compound, symmetry, system, method, remark, result, experimental value
C15 Cr₂Nb, "Fd3̄m, #227", (001) plane strained biaxially by +1%, r2SCAN+rVV10, -, average volume per atom 13.8 A^3/atom, unstrained Cr2Nb (Fd-3m): volume = 14.13 Å³/atom (diffraction)
Mo8SiGe3, P422, -, GGA-PBEsol, -, calculated bandgap 0.00 eV, -
IrTiGe, "F4̄3m, #216", -, PBEsol+SOC, -, enthalpy of formation -0.64 eV/atom, -
InGaSSe2, R3m, -, rVV10, -, bulk modulus 36 GPa, -
PdRb₂SeS, "C2/m, #12", -, AM05, -, enthalpy of formation -0.84 eV/atom, -
GaNiV, "I4mm, #107", with the lattice vectors of VRuGa, LDA, -, electronic DOS in a window of about ±0.2 eV centered on the Fermi energy 1.038 states/eV per atom; mean magnitude of the group velocity on the Fermi surface 2.567 10⁵ m/s, -
ilmenite-type MnNiO3, R-3, -3% biaxial strain in the (0001) plane, GGA-PBEsol, without LO-TO splitting, highest Γ-point phonon frequency 663 1/cm, -
Al₃RhRu₃Mo, "Amm2, #38", -, optB88-vdW, doubtful: it includes the strain energy of another functional's geometry, enthalpy of formation -0.58 eV/atom, -
BiRu₂Mn, "Fm3̄m, #225", -, SevenNet-0 (machine-learned potential), -, Hill shear modulus 29.70 GPa; Young's modulus E in the Hill approximation 84.57 GPa; c11 221.4 GPa; c12 167.1 GPa; c44 31.51 GPa; ν_VRH 0.424, -
Ru₄Nb₅Hf₃, "I4/mmm, #139", -1% uniaxial strain parallel to [001], GGA-PBEsol, -, average volume per atom 16.8 A^3/atom, -
Ca3InN, Pm-3m, -, LDA, -, ν_VRH 0.219; longitudinal wave speed cL in a polycrystal 5.436 km/s; transverse wave speed cT in a polycrystalline solid 3.260 km/s; Debye temperature from elastic wave velocities 380.4 K, -
LuScTa2O8, P2, -, GGA-PBEsol, -, Hill shear modulus 63.49 GPa; Young's modulus E in the Hill approximation 168.4 GPa; frequency of the highest optical mode at Γ in the computed cell 812.4 1/cm; ScTaO₄–LuTaO₄ mixing energy (P2/c endmembers as reference) 9.893 meV atom⁻¹; ν_VRH 0.326; longitudinal wave speed cL in a polycrystal 5.479 km/s, -
scheelite-type ZrGeO₄, -, (100) plane strained biaxially by +0.8%, HSE, without LO-TO splitting, highest Γ-point phonon frequency 801 1/cm, "unstrained ZrGeO4 (I41/a): highest zone-centre phonon = 802 cm⁻¹ (powder, Raman spectroscopy)"
Cu₂LaBaGe₂, "P3̄m1, #164", -, OFR2, -, electronic DOS in a window of about ±0.2 eV centered on the Fermi energy 0.501 states/eV per atom, -
Hg₅ZnTe₆, "I222, #23", -, r²SCAN, -, density 8.226 g/cm^3; average nearest-neighbour interatomic distance 2.740 Å; lattice parameter a 4.662 Å; unit cell dimension b 7.739 Å; unit-cell parameter c 20.52 Å; average distance d_avg from Zn to the 4 nearest atoms 2.684 Å, -
NiAuIn2, R3m, -, GGA-PBEsol, -, enthalpy of formation 0.09 eV/atom, -